According to r2SCAN meta-GGA, tungsten oxytetrafluoride (WOF4) (space group Pca2_1) has a V/N of 17 Å³/atom. Measurements on WOF4 (C2/m) find a volume of 14.86 Å³/atom (diffraction).

According to r2SCAN meta-GGA, K2SnSb2Te6 (space group P-31m) has a V/N of 38 Å³/atom.

At the r2SCAN meta-GGA level, MgCdV2O6 (space group P21/m) shows a V/N of 12 Å³/atom.

According to r2SCAN+rVV10, Tl2TeI6 (space group P2_1/c) has a V/N of 40 Å³/atom. In the lab, Tl2TeI6 (P21/c) shows a volume of 40.12 Å³/atom (diffraction).

At the r2SCAN meta-GGA level, Pd2Cu2Au (space group P4/nmm) shows a V/N of 14 Å³/atom.

According to r2SCAN+U, KNi2F6 (space group P4/mmm) has a V/N of 13 Å³/atom.

At the r2SCAN meta-GGA level, Li5Nb3O6F2 (space group Cm) (without spin polarization) shows a V/N of 11 Å³/atom.

At the PBE0 level, rubidium hexafluorohafnate (Rb2HfF6) (space group I4/m) shows a V/N of 24 Å³/atom. In experiments on Rb2HfF6 (P-3m1), the volume is 17.43 Å³/atom (diffraction).

According to r2SCAN meta-GGA, Li3Mn7Cu3P7 (space group Cm) has a V/N of 16 Å³/atom.

At the r2SCAN meta-GGA level, Ti5CuSn3 (space group P6_3/mcm) shows a V/N of 18 Å³/atom.

According to DFT (PBE), CuS2 (space group P-421m) has a V/N of 23 Å³/atom. Measurements on CuS2 (P21) find a volume of 15.46 Å³/atom (293 K, diffraction).

At the DFT (PBE) level, tin(IV) fluoride (SnF4) (space group I4/mmm) shows a V/N of 15 Å³/atom. Experiment gives SnF4 (I4/mmm) a volume of 13.01 Å³/atom (diffraction).

According to DFT (PBE), ScFeCo (space group P4_122) has a V/N of 14 Å³/atom.

According to r2SCAN+U, BeMnSiO4 (space group P21) has a V/N of 11 Å³/atom.

At the r2SCAN+U level, LiFeF4 (space group P2/c) shows a V/N of 12 Å³/atom.

According to r2SCAN meta-GGA, Th2GeSi (space group Cm) has a V/N of 25 Å³/atom.

According to r2SCAN meta-GGA, BaHg2F6 (space group I4/mmm) has a V/N of 16 Å³/atom.

According to r2SCAN+rVV10, Cs2Sn2S5 (space group R3) has a V/N of 36 Å³/atom.

According to HSE06 hybrid DFT, TlAlO2 (space group P2_13) has a V/N of 16 Å³/atom. Measurements on TlAlO2 (R-3m) find a volume of 14.90 Å³/atom (diffraction).

At the DFT (PBE) level, Re2Ga (space group I4/mmm) shows a V/N of 15 Å³/atom.

According to r2SCAN meta-GGA, YCrB4 (space group Cmmm) has a V/N of 10 Å³/atom. Measurements on YCrB4 (Pbam) find a volume of 9.87 Å³/atom (diffraction).

At the r2SCAN meta-GGA level, BaGdCuTe2Se (space group Cmcm) shows a V/N of 30 Å³/atom.

According to r2SCAN meta-GGA, AgAl3Te5 (space group Cc) has a V/N of 32 Å³/atom.

According to r2SCAN meta-GGA, MnBe4Al (space group F-43m) has a V/N of 10 Å³/atom.

At the r2SCAN+D4 level, Sb2SiO5 (space group Cmc2_1) shows a V/N of 13 Å³/atom.

At the r2SCAN meta-GGA level, VNiSn (space group P6_3/mmc) shows a V/N of 15 Å³/atom.

According to r2SCAN meta-GGA, LiNdMg2 (space group Fm-3m) has a V/N of 25 Å³/atom.

At the r2SCAN meta-GGA level, K2NaLiO2 (space group Ibam) shows a V/N of 15 Å³/atom.

At the r2SCAN+U level, LiFeCrVO7 (space group P1) shows a V/N of 12 Å³/atom.

At the r2SCAN meta-GGA level, TiFeGe (space group Pnma) (without spin polarization) shows a V/N of 14 Å³/atom.

At the DFT (PBE) level, Gd2Be2O4Te (space group C222) shows a V/N of 14 Å³/atom.

According to r2SCAN meta-GGA, In3AlTe6 (space group Cm) has a V/N of 41 Å³/atom.